Calculated properties

Q: What does SevenNet-l3i5 (machine-learned potential) give for CdSnPb₂Te₄ [C2/m] (remark: without LO-TO splitting)?
A: The highest optical phonon frequency at Γ is 114 cm^-1.

Task: estimate the LDA result for dinickel trisulfide (Ni₂S₃) [R3̄] (lattice parameters set to Ni₂Se₃ values).
Answer: average DOS within approximately ±0.2 eV of the Fermi level 0.649 states/eV per atom

Task: estimate the HSEsol result for AlGa₃Co₄ [R3̄m] (at 1.5 gigapascals).
Answer: calculated E_g 0.00 eV

Task: estimate the r²SCAN result for In₄Ga₃As₄Sb₃ [R3m] (-2% isotropic strain within the (0001) plane).
Answer: strain component in the direction normal to (0001) 1.022 %

Q: What does PET-OMat-S (machine-learned potential) give for Zn₂HgCdS₄ [P1]?
A: The atomic volume is 23.2 Å³ per atom.

Task: estimate the HSE result for Mg₂PbSnSe₂Te₂ [P3m1] (-2% isotropic strain within the (0001) plane).
Answer: atomic volume 31.1 Å³ per atom

Task: estimate the MACE-MPA-0 (machine-learned potential) result for GaAl₂Rh₃Zr₃ [Amm2] (remark: without LO-TO splitting).
Answer: highest optical phonon frequency at Γ 302 cm^-1

Q: What does SCAN+rVV10 give for MgPb3S2SeTe [I4mm] (remark: doubtful: it includes the strain energy of another functional's geometry)?
A: The ΔH_f is -0.68 eV atom⁻¹.

Q: What does PBEsol+DMFT give for NbSrF₆ [Fm3̄m] (under uniaxial strain of -3.6% in the [110] direction, other dimensions fixed)?
A: The max. long-lived d moment (PM state) is 0.915 Bohr magnetons and the largest instantaneous d-shell magnetic moment is 1.319 Bohr magnetons.

Task: estimate the WC result for TlAuPd₂ [Pm3̄m] (remark: doubtful: it includes the strain energy of another functional's geometry).
Answer: total energy with respect to the Fm3̄m-ordered phase 38.64 meV atom⁻¹

Task: estimate the EV93 result for zirconium trisulphide (ZrS₃) [Cmcm] (ε_[001] = +1.5%, uniaxial).
Answer: CBM effective mass 0.85 m0

Task: estimate the r²SCAN result for Ni₂PtCo₃W₂ [Pmm2] (ε_[001] = -0.75%, uniaxial).
Answer: atomic volume 12.1 Å³ per atom

Task: estimate the PET-OMAD-S (machine-learned potential) result for ZnPt₅ [P4/mmm].
Answer: atomic volume 14.7 Å³ per atom

Task: estimate the GGA-PBEsol result for GeHfO₃ [Pm3̄m].
Answer: CBM effective mass 0.27 m0

Task: estimate the HSE06+D3(BJ) result for Sn3SSe3Te2 [P3m1] (P3m1 order with 12% unlike pairs).
Answer: average DOS within approximately ±0.4 eV of the Fermi level 0.143 states/eV per atom

Q: What does LDA give for SnCu₆Rb₂Ge [R3m] (remark: doubtful: it includes the strain energy of another functional's geometry)?
A: The ΔH_f is 0.25 eV atom⁻¹.

Q: What does r²SCAN give for Ga2AlB2P5 [R3m] (R3m order with 14% unlike pairs)?
A: The atomic volume is 16.8 Å³ per atom.

Q: What does GGA-PBEsol give for O3-NaCoO2 [R-3m] (+1% uniaxial strain along [1-100], other dimensions held)?
A: The E_strain is 0.832 meV atom⁻¹ and the axial stress under uniaxial loading (tensile positive) is 3.258 GPa.

Q: What does MACE-MPA-0 (machine-learned potential) give for AgHBr₂ [I4/mcm]?
A: The atomic volume is 21.4 Å³ per atom.

Q: What does r2SCAN+D3(BJ) give for C₂HgN₂O₂ [Cmce]?
A: The calculated E_g^dir is 4.039 eV.
When it is measured, the optical gap is 4.4 eV (optical measurement).

Task: estimate the GGA-PBEsol result for CuNaSe [Cmme] (-2% isotropic strain within the (001) plane).
Answer: lowest photon energy hν with α ≥ 10 μm⁻¹ 2.881 eV, reflectance at 589 nm 20.94 %, n at 589 nm 2.687, extinction coefficient κ (λ = 589 nm) 0.029, n at 193 nm 1.490 and extinction coefficient κ (λ = 193 nm) 1.414

Task: estimate the PET-OMat-S (machine-learned potential) result for alpha-WB [I41/amd] (+1% biaxial strain in the (110) plane, other dimensions held).
Answer: E_strain 5.129 meV atom⁻¹ and average in-plane stress (tensile positive) 7.576 GPa

Task: estimate the rigid-ion Morse (force field) result for Sr₂BaO₃ [C2/m].
Answer: atomic volume 18.2 Å³ per atom

Q: What does r²SCAN give for BiCsTe₂ [R3m]?
A: The ΔH_f is -0.73 eV atom⁻¹.

Q: What does r²SCAN give for W₄Mn₅ [P3̄m1]?
A: The calculated E_g is 0.00 eV.

Q: What does vdW-DF2 give for vanadium(IV) telluride (VTe₂) [P6̄m2] (ferromagnetic configuration)?
A: The net spin moment is 0.32 μ_B/atom.

Task: estimate the TM result for Cu3Ta13 [Amm2] (on the lattice of Cu3Mo13).
Answer: average DOS within approximately ±0.4 eV of the Fermi level 0.779 states/eV per atom

Q: What does GGA-PBEsol give for Ti3Pt3Ge2Si [Imm2]?
A: The ΔH_f is -0.93 eV atom⁻¹.

Q: What does r2SCAN+D3(BJ)-ATM give for Al₂ScCu₃Se₆ [C2] (remark: doubtful)?
A: The CBM effective mass is 1.06 m0.

Task: estimate the r²SCAN result for VSiC₂ [P3m1] (ε_[112̄0] = -0.5%, uniaxial).
Answer: calculated E_g 0.00 eV

Task: estimate the CHGNet 0.3.0 (machine-learned potential) result for Cd₂Ge₃O₈ [C2/m] (ε_[100] = -2.4%, uniaxial).
Answer: E_strain 2.432 meV atom⁻¹ and axial stress under uniaxial loading (tensile positive) -2.687 GPa

Q: What does M08-SO give for AlKTe₂ [P4₂/m]?
A: The calculated E_g is 4.30 eV.